HSE06@PBE predicts that a neutral Al interstitial in LiAlO2 (space group P41212) (32-atom cell) has a calculated widest DOS gap near the Fermi level E$_F$ of 1.999 eV, a calculated energy of the lowest unoccupied state relative to the highest occupied state of 1.299 eV, a total spin magnetic moment of the cell of 1 Bohr magnetons and a maximum atom-resolved spin moment of 0.050 Bohr magnetons.
r²SCAN gives LiNb2O5 (space group Pmmn) an E$_{form}$ of -2.69 eV atom⁻¹.
rev-vdW-DF2 gives a 2D sheet of HfTaSn$_2$S$_8$ (space group P2/m) (2L) a DOS within ~0.2 eV of E$_F$ of 0.148 states/eV per atom.
GGA-PBE gives the point defect $\mathrm{Ge_{Al}}$ (next to 1 As and 3 P) in Al$_2$PAs (space group R3m) (biaxial ε$_∥$ = +4.5% in (0001) ({111} in cubic indices), 1/14 substitution) (remark: doubtful: it includes the strain energy of another functional's geometry) a ΔE$_{sub}$ of 1.72 eV.
r²SCAN gives the (001) surface plane of rutile hafnium oxide (space group P4$_2$/mnm) (8.0 Å thick film) (remark: doubtful: it includes the strain energy of another functional's geometry) a surface formation energy of 2.33 J m-2.
rSCAN gives Mg$_3$In$_2$SiO$_8$ (space group Cm) (remark: doubtful) a harmonic average of the effective mass of holes over crystal directions of 6.347 mₑ.
GGA-PBEsol predicts that Cs$_2$TeSe$_4$ (space group C2/m) has a theoretical density of 4.877 g/cm³, a mean nearest-neighbor separation of 2.799 Å, a lattice parameter along the a axis of 11.46 Å, a lattice parameter b of 8.848 Å, a length of lattice vector c of 5.329 Å and a β angle of the conventional unit cell of 116.6 degrees.
PBE+D3(BJ) gives CdZnBr$_4$ (space group C2/m) a lattice parameter along the a axis of 12.69 Å, a lattice parameter b of 3.861 Å, a length of lattice vector c of 6.750 Å, a theoretical density of 5.080 g/cm³, a mean nearest-neighbor separation of 2.668 Å and a β angle of the conventional unit cell of 100.5 degrees.
DFT-LDA gives a sheet of AgNO2 (space group Imm2) (2 layers) a conduction band minimum below the vacuum level of 6.13 eV.
r²SCAN predicts that the point defect $\mathrm{Zn_{Al}}$ in GaAlB$_4$N$_6$ (space group Cm) (site fraction 1/6) has a ΔE$_{sub}$ of 4.42 eV.
DFT-LDA gives the point defect $\mathrm{Ge_{Ga}}$ (next to 4 Bi) in InGa$_2$SbBi$_2$ (space group P3m1) (site fraction 1/8) a ΔE$_{sub}$ of 0.73 eV.
GGA-PBEsol predicts that the neutral point defect $\mathrm{Ta_{i}}$ in Ba$_3$NiTa$_2$O$_9$ (barium nickel tantalate) (space group P$\bar{3}$m1) (30-site supercell) has a displacement d$_{max}$ of the most displaced host atom of 2.310 Å.
PET-MAD-S 1.6 (machine-learned potential) gives Th$_3$Rh$_3$Al$_2$Ga (space group Amm2) an E$_{form}$ of -0.98 eV atom⁻¹.
GGA-PBEsol predicts that MnP-type nickel monosilicide (space group Pnma) has a V/N of 11.8 A^3/atom. As measured, NiSi (Pnma) has a volume of 12.10 Å³/atom (diffraction).
GGA-PBE predicts that the (001) surface plane of rutile (titanium dioxide) (7.3 Å thick film) has a conduction band minimum below the vacuum level of 4.05 eV. As measured, TiO2 (rutile, P42/mnm) has an electron affinity of 4 eV (single crystal, derived from Au barrier height, assuming effective mass 9 m0, Au Schottky barrier).
MACE-MPA-0 (machine-learned potential) gives the neutral point defect $\mathrm{Nb_{In}}$ in niobium indium carbide MAX phase (32-atom supercell, referenced to the pure elements) a formation energy of 0.59 eV.